Calculated properties

Compound, Symmetry, System, Method, Remark, Result, lab value
rutile FeF2, P42/mnm, +1% uniaxial strain along [001], revPBE, doubtful, maximum local spin moment 3.539 Bohr magnetons, "unstrained FeF2 (rutile, P42/mnm): ordered moment 3.93 μB (single crystal, for Fe, high-energy nonresonant magnetic x-ray diffraction)"
ScCd2, P6/mmm, at 3 GPa, SevenNet-0 (machine-learned potential), without LO-TO splitting, highest-frequency Γ mode without LO–TO splitting 162 cm^-1, -
SnSeTe, P3m1, at 2 GPa, PBE, -, electronic DOS g(E_F) 0.483 states/eV per atom; mean carrier speed at the Fermi energy 6.985 10⁵ m/s, -
Ag (metallic silver), Fm3̄m, +3% [110] uniaxial strain, r2SCAN, -, "density of electronic states g(E) within roughly 0.2 eV on either side of the Fermi level 0.262 states/eV per atom; mean carrier speed at the Fermi energy 14.63 10⁵ m/s; uniaxial stress (+ tensile, − compressive) 0.834 GPa", -
tetragonal rutile tin(IV) oxide, -, -, GW (G0W0@PBE), -, computed smallest valence-to-conduction band gap at the same k-point 2.508 eV, band gap 3.6 eV (tetragonal)
YGa2N3, Immm, -, rev-vdW-DF2, -, E_f -0.7 eV atom⁻¹, -
AlInO₃, Cm, -0.75% [001] uniaxial strain, PBE, -, maximum first-shell Al–neighbour separation r_max 2.052 Å; mean lateral strain ε_lat 0.300 %, -
ordered Hf₀.₅Ti₀.₅O₂, P2₁/m, -, PBEsol, -, computed smallest valence-to-conduction band gap at the same k-point 3.429 eV, -
Au₄BClN₂, P4/mmm, -, PBEsol, without LO-TO splitting, highest-frequency Γ mode without LO–TO splitting 1376 cm^-1, -
Cd₃SSeTe, Imm2, -1% biaxial strain parallel to (001), Stillinger-Weber (force field), -, mean atomic volume 28 Å³/atom, -
LiMgNdHg, F-43m, -, PET-OMat-S (machine-learned potential), not the ground state, frequency of the lowest Γ-point optical mode (negative values denote imaginary frequencies) 84.50 cm^-1, -
YF₃ (yttrium(III) fluoride), Pm3̄m, -, HSEsol, -, computed energy band gap 9.3 eV, -
CdIn₄MgO₈, F4̄3m, -3% [110] uniaxial strain, SevenNet-0 (machine-learned potential), -, mean atomic volume 14 Å³/atom, -
L12 Ag₃In, -, -, PBEsol, -, ρ 10.27 g cm⁻³; mean nearest-neighbour (NN) spacing 2.926 Å; lattice parameter a 4.138 Å; mean bond length between the Ag site and its 12 nearest neighbours 2.926 Å, a = 4.144 Å (diffraction)
GePb₂Sn₂, Imm2, -, r2SCAN, -, E_f 0.1 eV atom⁻¹, -
BC8 elemental silicon, -, -, PBE, -, bulk modulus 84 GPa, "bulk modulus 117 GPa (Si-III (bc8), pressure derivative fixed at 5, compression)"
AlAs₅Ga₅P, P3m1, +0.5% [11̄00] uniaxial strain, GFN1-xTB (tight binding), -, mean atomic volume 23 Å³/atom, -
TaW₇, P4̄m2, -, r2SCAN, -, computed energy band gap 0.0 eV, -
HgK₄P₂, R3̄m, -, PBE, -, mean atomic volume 37 Å³/atom, volume 35.78 Å³/atom (diffraction)
As₂GaIn₂P, P3m1, -, PET-OMAD-S (machine-learned potential), -, second-order elastic constant C44 24.53 GPa; Poisson's ratio (Voigt–Reuss–Hill average) 0.296; H_V (empirical estimate) 4.237 GPa; polycrystalline P-wave velocity 4.306 km s⁻¹; shear sound speed (polycrystalline) 2.320 km s⁻¹; Debye temperature Θ_D from the average sound velocity 262.0 K, -
CuPt-ordered In₀.₅Ga₀.₅P, R3m, -1.2% biaxial strain parallel to (101̄0), PBE+D3, -, computed energy band gap 0.5 eV, "unstrained In0.5Ga0.5P (CuPt-ordered, R3m): band gap 1.8 eV (298 K, spontaneously ordered sample, approximate value)"
alpha-titanium, P6₃/mmc, +1.5% [0001] uniaxial strain, PBE, -, frequency of the lowest Γ-point optical mode (negative values denote imaginary frequencies) 128.8 cm^-1, -
AgTaO₃ (silver tantalate), Cmcm, -, MACE-MPA-0 (machine-learned potential), doubtful: it relaxed to a cell whose proportions differ from the given one's by over 8%, E_f -2.1 eV atom⁻¹, -
CrFeNi₂P₂, P6̄2m, -, PBEsol, -, density of electronic states g(E) within roughly 0.4 eV on either side of the Fermi level 0.806 states/eV per atom; spin polarisation near the Fermi level -21.29 %; maximum local spin moment 1.674 Bohr magnetons, -
HfTi7Si8, Pmmm, +0.8% uniaxial strain along [010], PBEsol, -, "density of electronic states g(E) within roughly 0.4 eV on either side of the Fermi level 0.580 states/eV per atom; E(ε) − E(0) 0.381 meV atom⁻¹; uniaxial stress (+ tensile, − compressive) 1.293 GPa", -
argutite (germanium(IV) oxide), -, -, PBEsol, -, lattice parameter a 4.424 Å; unit-cell edge length c 2.884 Å; ρ 6.158 g cm⁻³; mean nearest-neighbour (NN) spacing 1.883 Å, "a = 4.396 Å (298 K, X-ray powder diffraction), density 6.239 g/cm³ (tetragonal, 298 K)"
La₂Si₂O₇ (lanthanum pyrosilicate), Fd3̄m, "uniaxial ε_[001] = -2.4%, ε_⊥ = 0", HSE06, -, computed energy band gap 5.7 eV, -
AlGaIn₂N₄, P3m1, -, PBE, -, lattice parameter a 3.367 Å; unit-cell edge length c 11.06 Å; ρ 5.845 g cm⁻³; mean nearest-neighbour (NN) spacing 1.992 Å; minimum distance from In to its nearest neighbors 2.120 Å; maximum first-shell In–neighbour separation r_max 2.206 Å, -
LaScO₃ (lanthanum scandium oxide), P3m1, -, LDA, without LO-TO splitting, highest-frequency Γ mode without LO–TO splitting 591 cm^-1, -
CdCu₂O₅Zn₂, R3m, -, LDA, -, computed energy band gap 0.0 eV, -
LaTaO₄ (lanthanum orthotantalate), P2/c, -0.5% [001] uniaxial strain, PET-OMat-S (machine-learned potential), without LO-TO splitting, highest-frequency Γ mode without LO–TO splitting 766 cm^-1, "unstrained LaTaO4 (P21/c): highest zone-centre phonon 832 cm⁻¹ (polycrystal, 97.5% dense, infrared reflectivity fit)"
CrMn2Sn, Fm-3m, -, PET-OMat-S (machine-learned potential), -, bulk modulus 40 GPa, -